tetragonal Ga2Mg3Te4 (I41/amd) by r²SCAN+rVV10 => volume per atom 31.6 Å3/atom
cubic Mg4B6O13 (I-43m) by r²SCAN => volume per atom 9.1 Å3/atom
monoclinic RhCuSe2S2 (P21/c) by r²SCAN => volume per atom 17.6 Å3/atom
TlBi2 (Cmmm), no spin by r²SCAN+rVV10 => volume per atom 31.2 Å3/atom
rhombohedral PbGeSe2 (R3m) by r²SCAN+rVV10 => volume per atom 25.6 Å3/atom
tetragonal Pb3Ag10S2F4 (I4/mmm) by r²SCAN => volume per atom 18.1 Å3/atom
trigonal HgSe2 (P3121) by r²SCAN+rVV10 => volume per atom 26.3 Å3/atom
rhombohedral Ir8Bi3Sb5Se6S2 (R3) by r²SCAN => volume per atom 20.2 Å3/atom
MgPdAs (F-43m) by LDA => volume per atom 17.7 Å3/atom
TaSe2 (R-3m) by optB86b-vdW => volume per atom 23.8 Å3/atom; vs measured: TaSe2 (P63/mmc): volume = 21.67 Å³/atom (diffraction)
(SF3)(BF4) (P213) by r²SCAN+rVV10 => volume per atom 13.3 Å3/atom; vs measured: (SF3)(BF4) (Pnma): volume = 13.77 Å³/atom (diffraction)
tetragonal W3Ta (P4/mmm) by PBEsol => volume per atom 16.1 Å3/atom